Computed values

orthorhombic ZnNi2O4 (No. 74) by r2SCAN+U -> mean atomic volume 10.2 Å³ per atom
rhombohedral CaLuPd6Ge (No. 160) by GGA-PBEsol -> mean atomic volume 17.3 Å³ per atom
trigonal HfBCl (No. 164) by r2SCAN+rVV10 -> mean atomic volume 15.1 Å³ per atom
trigonal Cs2Se (No. 164) by rev-vdW-DF2 -> mean atomic volume 47.3 Å³ per atom
trigonal KNaCaSn (No. 164) by r²SCAN -> mean atomic volume 36.4 Å³ per atom
orthorhombic Tl2O3 (No. 51) by r²SCAN -> mean atomic volume 15.0 Å³ per atom [measured: Tl2O3 (Ia-3): volume = 14.62 Å³/atom (diffraction)]
SrFeO3 (R-3m) by r2SCAN+U -> mean atomic volume 12.0 Å³ per atom
monoclinic KBa2OsO6 (No. 14) by r²SCAN -> mean atomic volume 16.2 Å³ per atom
tetragonal TaW2 (No. 139) by GGA-PBE -> mean atomic volume 16.7 Å³ per atom
triclinic TlLu2SCl5 (No. 2) by GGA-PBE -> mean atomic volume 32.8 Å³ per atom
orthorhombic Y2Pt (No. 62) by r²SCAN -> mean atomic volume 25.2 Å³ per atom
high-temperature Na2Ti3Cl8 by r2SCAN+U+rVV10 -> mean atomic volume 23.8 Å³ per atom [measured: volume = 24.20 Å³/atom (diffraction)]
monoclinic Mn3OF5 (No. 12) by r2SCAN+U -> mean atomic volume 12.5 Å³ per atom
monoclinic LiBC2O6 (No. 5) by HSE -> mean atomic volume 11.0 Å³ per atom
tetragonal CaGd2SnC (No. 123) by r²SCAN -> mean atomic volume 24.3 Å³ per atom
tetragonal PbScF5 (No. 129) by r2SCAN+rVV10 -> mean atomic volume 13.1 Å³ per atom
Na2Ta2V2O11 (R-3m) by r2SCAN+U -> mean atomic volume 13.7 Å³ per atom
tetragonal Mn3FeSe5 (No. 119) by r²SCAN -> mean atomic volume 21.5 Å³ per atom
LaScNi4 (F-43m) by GGA-PBEsol -> mean atomic volume 14.5 Å³ per atom
orthorhombic BaMgGe (No. 62) by HSE -> mean atomic volume 28.5 Å³ per atom [measured: BaMgGe (P4/nmm): volume = 28.42 Å³/atom (diffraction)]
triclinic MgZr(PO4)2·4H2O (No. 2) by r2SCAN+rVV10 -> mean atomic volume 9.6 Å³ per atom [measured: volume = 9.85 Å³/atom (diffraction)]
cubic Np2Ni13Rh8B6 (No. 225) by r²SCAN -> mean atomic volume 11.4 Å³ per atom
orthorhombic LiGeN2 (No. 33) by HSE -> mean atomic volume 11.7 Å³ per atom
K2PtCl6-type Rb2ZrCl6 by r2SCAN+rVV10 -> mean atomic volume 28.2 Å³ per atom [measured: volume = 29.29 Å³/atom (diffraction)]
orthorhombic BaHAt (No. 62) by r2SCAN+rVV10 -> mean atomic volume 32.0 Å³ per atom
triclinic Ra5Ni5F29 (No. 1) by r2SCAN+U -> mean atomic volume 14.7 Å³ per atom
orthorhombic V3MnB2 (No. 38), no spin by r²SCAN -> mean atomic volume 9.9 Å³ per atom
tetragonal CaLu4ON4 (No. 139) by r²SCAN -> mean atomic volume 13.4 Å³ per atom
monoclinic Cs2ZnBrCl3 (No. 11) by HSEsol -> mean atomic volume 35.0 Å³ per atom
RbZnGa2As3 (Immm) by r2SCAN+rVV10 -> mean atomic volume 26.2 Å³ per atom
tetragonal LiCo7O8 (No. 139) by r2SCAN+U -> mean atomic volume 9.5 Å³ per atom
orthorhombic LuHfTaO6 (No. 44) by r²SCAN -> mean atomic volume 10.8 Å³ per atom